{"formula": "2H-WTe2", "experiment": "WTe2 (1T', 6-layer polytype): band gap = 0.06 eV (quantum spin Hall monolayer on bilayer graphene/6H-SiC, scanning tunneling spectroscopy)", "xc": "mBJ", "band gap calculated with the modified Becke–Johnson potential [eV]": 1.06}
{"formula": "ScKSe2", "sg": "R-3m, no. 166", "xc": "mBJ", "band gap calculated with the modified Becke–Johnson potential [eV]": 2.05}
{"formula": "Ta2LuRb2CsO8", "sg": "P-3m1, no. 164", "xc": "mBJ", "band gap calculated with the modified Becke–Johnson potential [eV]": 6.17}
{"formula": "NiK2As2", "sg": "Cmcm, no. 63", "xc": "mBJ", "band gap calculated with the modified Becke–Johnson potential [eV]": 0.62}
{"formula": "ThLi2N2", "sg": "P-3m1, no. 164", "xc": "mBJ", "band gap calculated with the modified Becke–Johnson potential [eV]": 3.01}
{"formula": "Bi2CaSrCs2", "sg": "Pmc21, no. 26", "xc": "mBJ", "band gap calculated with the modified Becke–Johnson potential [eV]": 1.90}
{"formula": "Li2SiS3", "sg": "Cmc21, no. 36", "xc": "mBJ", "band gap calculated with the modified Becke–Johnson potential [eV]": 3.93}
{"formula": "Li2BaSnS4", "sg": "I-42m", "experiment": "band gap = 3.07 eV (powder)", "xc": "mBJ", "band gap calculated with the modified Becke–Johnson potential [eV]": 3.44}
{"formula": "ArCsZnCl3", "sg": "Cc, no. 9", "xc": "mBJ", "band gap calculated with the modified Becke–Johnson potential [eV]": 6.86}
{"formula": "TiGeTe2Se", "sg": "Pnma, no. 62", "xc": "mBJ", "band gap calculated with the modified Becke–Johnson potential [eV]": 0.22}